YCu4 (I4/mmm), (001) surface, 8.9 Å film by HISS => calculated band gap Eg 0.00 eV
BiInMn2O6 (R3), As substituting for Bi, 1 in 4 by vdW-DF-C09 => net spin magnetic moment per cell 32 Bohr magnetons, highest spin magnetic moment among all atomic sites 4.025 Bohr magnetons
InCuAgPd2 (R3m), (11-20) surface plane, film 7.2 angstroms in thickness by DFT (r2SCAN) => work function 4.33 eV
delafossite AgInO2 (R-3m), Ga substituting for In, 1 in 7 by DFT (r2SCAN) => lattice parameter a 3.240 Å, c-axis lattice parameter 18.90 Å, average nearest-neighbor distance at the 6-coordinate dopant site 2.020 Å, relative change in volume per atom -2.918 %
ZrTl2Br6 (C2/m) by HSE12 => electron band mass 1.54 m_0
InAuPtY (F-43m), Pt_Y[0] center, 32-site supercell, all Δμ = 0 relative to the elemental phases by SevenNet-0 (machine-learned potential) => energy of formation 2.43 eV
ordered In4.5Ga0.5Sn (Pmmm) by mBEEF (remark: doubtful: the k-mesh, or the interpolation on it, may be too coarse) => average DOS within approximately ±0.4 eV of the Fermi level 0.371 states/eV per atom
Al10PtNiTi2 (I4/mmm) by HSEsol => average DOS within approximately ±0.4 eV of the Fermi level 0.365 states/eV per atom, excess enthalpy over a mechanical mixture of P4/mmm TiNiAl5 and P4/mmm TiPtAl5 2.683 meV atom⁻¹
Ga8PAs5Sb2 (Pmm2), Bi_As center (site 2 of 3), 1 of 10 replaced by DFT-PBEsol => substitutional energy 1.04 eV
MgCdTe2 (R3m), Ag substituting for Mg (site 1 of 2), 1 in 8 by DD-r2SCANH => calculated HOMO-LUMO gap 0.000 eV
Mo4W2Nb3 (P-3m1), (10-10) surface plane, film 11.7 angstroms in thickness by DFT-PBEsol => work function 4.01 eV
AgBaSbSe3 (P2_1/m), Bi_Sb center, 1 of 4 replaced by DFT (r2SCAN) => substitutional energy -0.52 eV
IOF3 (P212121), Sn substituting for I, 25% Sn by r2SCANh => calculated widest DOS gap near the Fermi level EF 2.371 eV, calculated HOMO-LUMO gap 1.788 eV, net spin magnetic moment per cell 1 Bohr magnetons, highest spin magnetic moment among all atomic sites 0.215 Bohr magnetons
Ga2Ag2SeTe3 (C2) by mBJ => calculated band gap Eg 1.23 eV
Zn3Ni2IrLa3 (P-62m), (10-10) surface plane, film 6.2 angstroms in thickness by hybrid DFT (HSE06) => calculated band gap Eg 0.00 eV
ordered Mg2Si0.25Sn0.75 (Pm-3m), (111) surface plane, film 11.5 angstroms in thickness by hybrid DFT (HSE06) => calculated smallest direct gap 0.644 eV
LaCo2AsN (Cmcm), (100) surface, 3.7 Å film by hybrid DFT (HSE06) => calculated band gap Eg 0.00 eV [measured: bulk LaCo2AsN (Cmcm): band gap = 0 eV (metallic, no gap)]
MnV10 (C2/m), (100) surface plane, film 13.7 angstroms in thickness by DFT (r2SCAN) => mean nearest-neighbor separation 2.448 Å, distance between the top and bottom atomic planes of the slab 12.62 Å, shortest nearest-neighbor distance 2.305 Å
ZnCd5S5Se (Cm), As_S center (site 1 of 5), with 10% arsenic by DD-PBE0 (remark: doubtful) => net spin magnetic moment per cell 0.500 Bohr magnetons, highest spin magnetic moment among all atomic sites 0.141 Bohr magnetons
ordered GaP0.625As0.375 (R3m), V_P[0] center (site 5 of 5), 48-site supercell, all Δμ = 0 relative to the elemental phases by r2SCAN+D4 (remark: doubtful: it includes the strain energy of another functional's geometry) => energy of formation 3.98 eV
Co2LaSiP (I4mm), V_Si[0] center, supercell of 25 atoms by DFT-PBEsol => average DOS within approximately ±0.4 eV of the Fermi level 0.806 states/eV per atom, spin polarization around the Fermi energy 9.61 %, net spin magnetic moment per cell 2.963 Bohr magnetons, highest spin magnetic moment among all atomic sites 0.424 Bohr magnetons
Ni3Cu5In4 (P-3m1) by r2SCAN+rVV10 => ΔEf -0.01 eV atom⁻¹
Ra2YMoO6 (Fm-3m), (110) surface, 6.0 Å film by DFT-PBEsol => average DOS within approximately ±0.2 eV of the Fermi level 0.575 states/eV per atom
Tl2NaKCl8 (I-4) by DFT (r2SCAN) => calculated band gap Eg 2.63 eV
Si3C2 (Imm2) by DFT-PBEsol => volume per atom 11.8 Å³ per atom
AlIn5N3As3 (P31m) by PET-OMAD-S (machine-learned potential) => Voigt–Reuss–Hill shear modulus 21.65 GPa, VRH Young's modulus 59.34 GPa, elastic constant C11 93.64 GPa, elastic constant C12 66.58 GPa, elastic constant C13 54.97 GPa, elastic constant C33 159.5 GPa
In2La3, slab cut parallel to the (010) plane, ≈7 Å thick, In → Ga substitution at the outermost In sites by v2-sregTM => average DOS within approximately ±0.2 eV of the Fermi level 1.169 states/eV per atom
RuLa2Ca (C2/m) by DFT-PBEsol => volume per atom 30.2 Å³ per atom
Ga2Co3Mn (Cmmm) by DFT-PBEsol => magnetization M 0.72 μB per atom
InPd4Sr (F-43m), Pd_Sr[0] center, 24-site supercell, all Δμ = 0 relative to the elemental phases by DFT-PBEsol => energy of formation 2.38 eV
Al3Ni2Ru3Ti2 (C2/m) by DFT-PBEsol => ΔEf -0.70 eV atom⁻¹
Ni2Pt5Si (Pbam), V_Pt[0] center (next to 4 Ni, 6 Pt and 2 Si), supercell of 32 atoms by DFT (r2SCAN) => mean outward displacement of first-shell atoms from the defect site -0.048 Å, maximum host-atom displacement 0.087 Å